Simulation summary

r2SCAN run on AlGaSc2N4 (P2/m), Sn_Al center, 1 in 4 finished: lattice parameter a = 5.305 Å, lattice parameter b = 3.091 Å, unit cell dimension c = 5.360 Å, ⟨d⟩ from the doped site to its 6 NNs = 2.177 Å, change in average atomic volume = 2.324 %
HSE03 run on Ca4O3F2 (C2/m), (110) surface, 12.6 Å film finished: electron affinity χ = 1.43 eV
r2SCAN+D3(BJ) run on HgZn2S2Se (R3m), (11-20) surface, 3.9 Å film finished: valence band maximum below the vacuum level = 6.26 eV
PBEsol run on Rh3V(0001) surface (P6_3/mmc), 8.5 Å film finished: surface energy σ = 2.68 J m⁻²
OFR2 run on Mg14YSn (Amm2), Ag substituting for Mg (site 4 of 7), 1 in 42 (remark: doubtful: it includes the strain energy of another functional's geometry) finished: substitution energy = -0.29 eV
r2SCAN+D3(BJ) run on MgCa3O4 (Pmmm), Au_Mg center, 1 in 4 finished: total spin magnetic moment of the cell = 1 Bohr magnetons, maximum local spin moment = 0.475 Bohr magnetons
LDA (VWN) run on Ta2Pt4Ni3, (001) film, about 8 Å thick (on the ordered crystal's own axes), with Cu for the outermost Ni finished: average DOS within approximately ±0.2 eV of the Fermi level = 0.817 states/eV per atom
HSE06 run on delafossite CuScO2 (R-3m), In_Sc center, 25% In finished: calculated largest E_g near the Fermi energy = 3.215 eV, calculated E_gap (HOMO-LUMO) = 3.215 eV; vs experimental value: undoped CuScO2 (3-layer polytype, R-3m): optical gap 3.88 eV (powder, UV-vis absorption spectra)
r2SCAN run on Ag2SnSiTe4 (Fmm2), neutral Te vacancy (site 1 of 2), 32-atom cell, from the pure elements finished: ΔE_f = 1.19 eV
r2SCAN+D4 run on Ga3Al5P4As4 (Cm) finished: V/N = 21.9 A^3/atom
PBEsol+DMFT run on geikielite (magnesium titanium trioxide) (R-3) finished: max. long-lived d moment (PM state) = 0.023 Bohr magnetons, maximum instantaneous local moment of a d shell = 1.168 Bohr magnetons
PBEsol run on Al2Ca3Ge4 (C2/m) finished: V/N = 21.7 A^3/atom
HSE06 run on ThBaK2S4 (P2/m), La_Th center, 1 in 4 (remark: doubtful: it includes the strain energy of another functional's geometry) finished: substitution energy = 2.15 eV
HSE06 run on Al3Ga2PAs4(010) surface (Imm2), 8.0 Å film finished: electron affinity χ = 3.97 eV
PET-OMat-S (machine-learned potential) run on Al4PtPd11 (Amm2) finished: incompressibility = 162 GPa
OFR2 run on Fe4Co8Si3Ge (Pm-3m) finished: average DOS within approximately ±0.4 eV of the Fermi level = 0.871 states/eV per atom, electron spin polarization in an energy window around E_F = -59.11 %, maximum local spin moment = 2.899 Bohr magnetons